ScAlO3 (R32), R32 order with 75% unlike pairs
functional: PBE
theoretical band-gap energy: 4.45 eV

ZnO
functional: PET-MAD-S 1.6 (machine-learned potential)
bulk modulus B: 148 GPa
experiment: bulk modulus = 143 GPa (hexagonal, polycrystal, 293 K)

GeSi2O6 (C2)
functional: HSE06
theoretical direct band gap: 6.675 eV

orthorhombic Fe2Co2PtNi3 (#25), -2.4% uniaxial strain along [100]
functional: SevenNet-0 (machine-learned potential)
cell volume per atom: 11.7 Å³/atom

CaGa2 (P63/mmc), -1% biaxial strain in the (0001) plane
functional: PBEsol
remark: without LO-TO splitting
top zone-centre optical mode: 240 cm^-1

orthorhombic GaAlB2P4 (#44)
functional: rev-vdW-DF2
cell volume per atom: 20.1 Å³/atom

orthorhombic Pt2NiGe2 (#38), +1% uniaxial strain along [100], other dimensions held
functional: MACE-MPA-0 (machine-learned potential)
strain energy Es: 1.241 meV atom⁻¹
uniaxial stress (tension positive): 2.529 GPa

tetragonal Cr3P (#121), -2% biaxial strain in the (110) plane
functional: PBE
cell volume per atom: 11.2 Å³/atom

tetragonal GaZn2 (#139)
functional: PBE
remark: doubtful: the k-mesh, or the interpolation on it, may be too coarse
DOS near EF (about ±0.2 eV): 0.263 states/eV per atom

orthorhombic Cd2BiVO6 (#36)
functional: PBE+U
largest atomic spin magnetic moment: 0.000 Bohr magnetons

hexagonal CoCu (#194)
functional: PBE
net spin moment: 0.77 Bohr magnetons per atom

tetragonal Pb2HfNbO6 (#123), P4/mmm order with 33% unlike pairs
functional: AM05
remark: doubtful: it includes the strain energy of another functional's geometry
configurational energy (Fm-3m ordering taken as zero): -4.532 meV atom⁻¹

ordered InTe0.5Se0.5, isolated sheet
functional: PET-OMat-S (machine-learned potential)
remark: without LO-TO splitting
top zone-centre optical mode: 202 cm^-1

CsCu2Br3 (Cmcm), at 1 GPa
functional: HSEsol
theoretical direct band gap: 3.038 eV
experiment: CsCu2Br3 (Cmcm) at ambient pressure: optical gap = 3.89 eV (powder, photoluminescence excitation peak at room temperature)

orthorhombic AuCuCd2Pb2 (#22), +1.5% uniaxial strain along [001]
functional: PET-OMAD-S (machine-learned potential)
cell volume per atom: 22.0 Å³/atom

anatase HfO2 (#141)
functional: PBEsol
total-energy difference E − E_P21/c: 66.09 meV atom⁻¹